Compound  Space group  Method  Volume per atom [Å^3/atom]  expt.
orthorhombic Ga2PtCaO5  Pnma  DFT-r2SCAN  13.0  -
monoclinic MgBaNa2I6  P21  DFT-r2SCAN  37.7  -
tetragonal CoFe2B2  P4/mbm  DFT-r2SCAN  8.6  -
orthorhombic Fe2LiSbO6  Cmc21  r²SCAN+U  10.6  -
chalcopyrite ZnGeSb2  I-42d  HSEsol  27.7  -
tetragonal InLaSe3  P4mm  r²SCAN+rVV10  25.8  -
orthorhombic GaC3N5  Pmmn  r²SCAN+rVV10  9.8  -
rhombohedral V2TaZrSe6  R-3  r²SCAN+rVV10  21.6  -
cinnabar-type mercury telluride  -  r²SCAN+rVV10  30.8  HgTe (F-43m): volume = 33.70 Å³/atom (diffraction)
tetragonal Ga4PdCr6  P4/mmm  DFT-r2SCAN  13.8  -
Fe11Ti4O24  Cc  r²SCAN+U  10.9  -
Zn3Be2O5  P21  DFT-r2SCAN  9.5  -
triclinic PtCoBaO4  P1  r²SCAN+U  13.6  -
tetragonal BaTe3 (barium tritelluride)  P-421m  DFT-r2SCAN  36.2  -
monoclinic MoB2O6  Cm  DFT-r2SCAN  15.2  -
ZrAsF  P21/c  r²SCAN+rVV10  17.0  -